Calculated properties

[PBEsol] Ti4Pt4Sn3Pb (space group P-43m, cubic): polycrystalline longitudinal elastic wave velocity vl = 4.555 km s⁻¹, polycrystalline transverse sound velocity = 2.297 km s⁻¹, Debye temperature (elastic) = 284.1 K
[PBEsol] zinc-blende cadmium(II) telluride: polycrystalline longitudinal elastic wave velocity vl = 3.209 km s⁻¹, polycrystalline transverse sound velocity = 1.544 km s⁻¹, Debye temperature (elastic) = 159.2 K; vs experiment: longitudinal speed of sound = 3.4 km/s (zincblende, 300 K), transverse speed of sound = 1.7 km/s (zincblende, 300 K), Debye temperature = 162 K
[PBEsol] NaLi2Sb (space group P63mc): polycrystalline longitudinal elastic wave velocity vl = 4.138 km s⁻¹, polycrystalline transverse sound velocity = 2.470 km s⁻¹, Debye temperature (elastic) = 288.0 K
[PBEsol] In5AlAs2P4 (space group Pmm2, orthorhombic): polycrystalline longitudinal elastic wave velocity vl = 4.779 km s⁻¹, polycrystalline transverse sound velocity = 2.607 km s⁻¹, Debye temperature (elastic) = 294.6 K
[AM05] zinc-blende mercuric telluride (remark: doubtful): polycrystalline longitudinal elastic wave velocity vl = 2.629 km s⁻¹, polycrystalline transverse sound velocity = 1.196 km s⁻¹, Debye temperature (elastic) = 122.6 K; vs experiment: longitudinal speed of sound = 2.76 km/s (298 K), Debye temperature = 142 K (zinc blende, from elastic constants)
[rev-vdW-DF2] zinc-blende gallium(III) nitride (space group F-43m, cubic): polycrystalline longitudinal elastic wave velocity vl = 7.220 km s⁻¹, polycrystalline transverse sound velocity = 4.135 km s⁻¹, Debye temperature (elastic) = 601.0 K; vs experiment: GaN (P63mc): longitudinal speed of sound = 7.8 km/s (from the single-crystal elastic constants), transverse speed of sound = 4.444 km/s (single crystal, average of measured single-crystal elastic constants); GaN (wurtzite, P63mc): Debye temperature = 600 K
[PET-MAD-S 1.6+D3(BJ) (machine-learned potential)] Al3In3P4As2 (space group Cm, monoclinic): polycrystalline longitudinal elastic wave velocity vl = 5.349 km s⁻¹, polycrystalline transverse sound velocity = 2.946 km s⁻¹, Debye temperature (elastic) = 341.4 K
[GFN1-xTB (tight binding)] AlIn2Ga9N12 (space group P31m, trigonal): polycrystalline longitudinal elastic wave velocity vl = 5.375 km s⁻¹, polycrystalline transverse sound velocity = 2.913 km s⁻¹, Debye temperature (elastic) = 406.2 K
[PET-MAD-S 1.6 (machine-learned potential)] SnS2 (space group Fd-3m): polycrystalline longitudinal elastic wave velocity vl = 4.457 km s⁻¹, polycrystalline transverse sound velocity = 2.578 km s⁻¹, Debye temperature (elastic) = 297.1 K
[PBEsol] Mg3Zn2CdS3Se3 (space group P31m): polycrystalline longitudinal elastic wave velocity vl = 4.675 km s⁻¹, polycrystalline transverse sound velocity = 2.239 km s⁻¹, Debye temperature (elastic) = 262.1 K
[PBE] ScBiAl2O6 (space group R3, rhombohedral): polycrystalline longitudinal elastic wave velocity vl = 6.604 km s⁻¹, polycrystalline transverse sound velocity = 3.772 km s⁻¹, Debye temperature (elastic) = 565.8 K
[SevenNet-0 (machine-learned potential)] GaAl3As2SbP (space group Pm, monoclinic): polycrystalline longitudinal elastic wave velocity vl = 5.091 km s⁻¹, polycrystalline transverse sound velocity = 2.650 km s⁻¹, Debye temperature (elastic) = 305.7 K